Calculated properties

A neutral Si antisite on the Ti site (next to 3 Ni, 7 Si and 2 Ti) in monoclinic HfTi3Ni3Si5 (hafnium titanium nickel silicide) (space group Pm, #6) (24-atom supercell, elemental reference states) was studied in DFT-PBEsol (remark: doubtful: a reported test of magnetic order or of stability may not show what is said of it), where its ΔEf equals 0.02 eV.

A (100) slab of Y2Mo2Ge2C (thickness ≈ 9 Å, indices referred to the ordered cell) was studied in BEEF-vdW, where its E_vac − EF equals 3.69 eV.

A substitutional As impurity at the Al site in cubic double perovskite strontium aluminum tantalate (1 of 4 replaced) was studied in BEEF-vdW (remark: doubtful: it includes the strain energy of another functional's geometry), where its substitution energy equals 6.79 eV.

Within r²SCAN+D3(BJ)-ATM, a substitutional Sc impurity at the Sr site (site 1 of 2) in alpha-strontium metasilicate (space group C2/c, #15) (1 of 6 replaced) is found to have a M_tot per cell of 1 μB and a maximum site-projected spin moment of 0.604 μB.

Within DFT-HSE06, a (100) slab of TaV5C4 (tantalum vanadium carbide) (film thickness ~12 Å, plane indexed on the ordered lattice, Nb replacing the outermost V atoms) is found to have an E_vac − EF of 4.09 eV.

orthorhombic Sr-Pd-Zn compound SrPdZn (space group Pnma, #62) was studied in DFT-r2SCAN, where its atomic volume equals 22.2 A^3/atom.

Within DFT-r2SCAN, As substituting for C (next to 4 Nb) in ZrNb2Si2C5 (space group P3m1) (1 in 20) is found to have a lattice parameter a of 3.288 Å, a unit-cell parameter c of 14.23 Å, an average distance from the dopant site to its 4 nearest neighbors of 2.483 Å and a relative variation of the volume per atom of 2.095 %.

Within PBEsol+U, tetragonal UReO6 (uranium rhenium oxide) (space group P4/mmm, #123) is found to have a near-Fermi-level density of states (DOS, window half-width ≈ 0.4 eV) of 0.443 states/eV per atom.

orthorhombic Cr-Mo-Co compound CrMo2Co5 (space group Cmmm, #65) was studied in PET-OMat-S (machine-learned potential), where its atomic volume equals 11.7 A^3/atom.

Within DFT-HSE06, K3AgF4 (space group P63/mmc) (remark: doubtful: the cell and its end members may not have kept one structure) is found to have a ΔE_mix vs. P63/mmc AgF and P63/mmc KF of 17.74 meV atom⁻¹.

The (100) surface of orthorhombic Zr2TiN (zirconium titanium nitride) (space group Immm, #71) (slab thickness = 9.9 Å) was studied in r²SCAN+SOC, where its E_vac − EF equals 2.81 eV.

A substitutional Pt impurity at the Pd site in FeSi-type PdAl (1 of 16 replaced) was studied in DFT-PBEsol, where its near-Fermi-level density of states (DOS, window half-width ≈ 0.4 eV) equals 0.270 states/eV per atom.

monoclinic V2MnBr6 (vanadium manganese bromide) (space group C2/m, #12) was studied in DFT (LDA) (remark: not the ground state), where its net magnetization equals 1.22 Bohr magnetons per atom.

The (100) surface of orthorhombic YRuO3 (yttrium ruthenium oxide) (space group Pnma, #62) (slab thickness = 11.6 Å) was studied in DFT-r2SCAN, where its net magnetization equals 0.20 Bohr magnetons per atom.

Within DFT-r2SCAN, a substitutional Au impurity at the Zn site in orthorhombic ZnNiGaO4 (zinc nickel gallium oxide) (space group Imma, #74) (1 of 4 replaced) is found to have a lattice parameter a of 5.898 Å, a lattice constant b of 5.866 Å, a unit-cell parameter c of 8.354 Å, an average distance from the dopant site to its 4 nearest neighbors of 2.128 Å and a relative variation of the volume per atom of 2.828 %.

Within DFT-r2SCAN, tetragonal Ni-Ag-Cu compound NiAgCu5 (space group I4mm, #107) is found to have a lattice parameter a of 2.646 Å and a unit-cell parameter c of 24.27 Å.

In3GaPSb3 (space group Cm) was studied in DFT-PBEsol, where its atomic volume equals 30.5 A^3/atom.

The (111) surface of cubic Mg2RuH6 (magnesium ruthenium hydride) (space group Fm-3m, #225) (slab thickness = 11.4 Å) was studied in DFT-HSE06, where its ionization energy equals 6.15 eV.

Within DFT-r2SCAN, the (100) surface of Ba2Y2Bi2S (space group I4/mmm) (5.2 Å film) is found to have a near-Fermi-level density of states (DOS, window half-width ≈ 0.2 eV) of 1.349 states/eV per atom.

hexagonal ScRhGe (scandium rhodium germanide) (space group P-62m, #189) was studied in DFT-r2SCAN, where its lattice parameter a equals 6.663 Å, its unit-cell parameter c equals 3.840 Å, its mass per unit volume equals 7.440 g/cm^3, its mean nearest-neighbour (NN) spacing equals 2.613 Å and its avg. distance from Rh to its 12 NNs equals 2.842 Å. When ScRhGe (P-62m) is measured, a = 6.672, c = 3.794 Å.

Within DFT-r2SCAN, a neutral N antisite on the C site in rhombohedral Y8C3N (space group R-3m, #166) (24 atoms/cell) is found to have a mean outward relaxation of the nearest neighbours around the defect of -0.013 Å and a greatest distance moved by any host atom of 0.019 Å.

Within DFT-PBEsol, AcOCl (space group P4/nmm) is found to have an atomic volume of 20.8 A^3/atom. In experiments on it, the volume is 21.31 Å³/atom (diffraction).

A substitutional Nb impurity at the W site in a sheet of Ag2WSe4 (silver tungsten selenide) (1 of 4 replaced) was studied in DFT-HSE06 (remark: doubtful), where its M_tot per cell equals 1 μB.

cubic ZnTa2N4 (zinc tantalum nitride) (space group Fd-3m, #227) was studied in mBEEF, where its calculated maximum gap around the Fermi energy equals 0.484 eV and its calculated HOMO-LUMO energy gap ΔEHL equals 0.484 eV.